When TaMo (P4/nmm, tetragonal) (2/2 superlattice) is calculated with GGA-PBEsol, the crystal density is 14.03 g/cm^3, the mean nearest-neighbour distance is 2.746 Å, the lattice parameter a is 3.185 Å, the cell length c is 6.459 Å, the mean Mo–neighbor distance (8 nearest neighbors) is 2.746 Å and the mean Ta–neighbor distance (8 nearest neighbors) is 2.797 Å.
When ordered Ga0.5Al0.5Sb0.5As0.5 (Pm, monoclinic) (1/1 superlattice) is calculated with GGA-PBE, the crystal density is 4.545 g/cm^3, the mean nearest-neighbour distance is 2.560 Å, the lattice parameter a is 7.329 Å, the b-axis length is 4.232 Å, the cell length c is 7.331 Å and the angle β between the conventional lattice vectors a and c is 109.5 °.
When SnGe3Te2Se2 (Cm) (4 + 4 superlattice) is calculated with GGA-PBEsol, the crystal density is 6.192 g/cm^3, the mean nearest-neighbour distance is 2.761 Å, the lattice parameter a is 7.280 Å, the b-axis length is 4.114 Å, the cell length c is 26.94 Å and the angle β between the conventional lattice vectors a and c is 94.52 °.
When Fe2NiPtB4 (Pm, monoclinic) (2/2 superlattice) is calculated with GGA-PBEsol, the crystal density is 10.09 g/cm^3, the mean nearest-neighbour distance is 1.968 Å, the lattice parameter a is 3.970 Å, the b-axis length is 3.096 Å, the cell length c is 10.95 Å and the angle β between the conventional lattice vectors a and c is 90.02 °.
We ran PBE+D3(BJ) on ZrSnS2TeSe (P3m1, trigonal) (2/2 superlattice) and found that its crystal density is 5.380 g/cm^3, its mean nearest-neighbour distance is 2.660 Å, its lattice parameter a is 3.757 Å, its cell length c is 24.27 Å, its mean Se–neighbor distance (3 nearest neighbors) is 2.703 Å and its mean Te–neighbor distance (3 nearest neighbors) is 2.909 Å.
When HgZnSiSe2S2 (P-4) (2 + 2 superlattice) is calculated with GGA-PBEsol, the crystal density is 5.380 g/cm^3, the mean nearest-neighbour distance is 2.293 Å, the lattice parameter a is 5.303 Å, the cell length c is 11.33 Å, the mean Se–neighbor distance (3 nearest neighbors) is 2.459 Å and the mean S–neighbor distance (3 nearest neighbors) is 2.367 Å.
When half-Heusler TiNiSn is calculated with GGA-PBE, the crystal density is 7.133 g/cm^3, the mean nearest-neighbour distance is 2.573 Å, the lattice parameter a is 5.942 Å and the mean Ni–neighbor distance (8 nearest neighbors) is 2.573 Å. In the lab, it shows a density of 7.14 g/cm³ (AgAsMg type, powder, X-ray density) and a = 5.937 Å (diffraction).
When Cu2ScAlO4 (P-6m2, hexagonal) (2/2 superlattice) is calculated with GGA-PBEsol, the crystal density is 4.856 g/cm^3, the mean nearest-neighbour distance is 1.878 Å, the lattice parameter a is 3.024 Å, the cell length c is 22.71 Å, the mean Sc–neighbor distance (6 nearest neighbors) is 2.059 Å and the mean Al–neighbor distance (6 nearest neighbors) is 1.972 Å.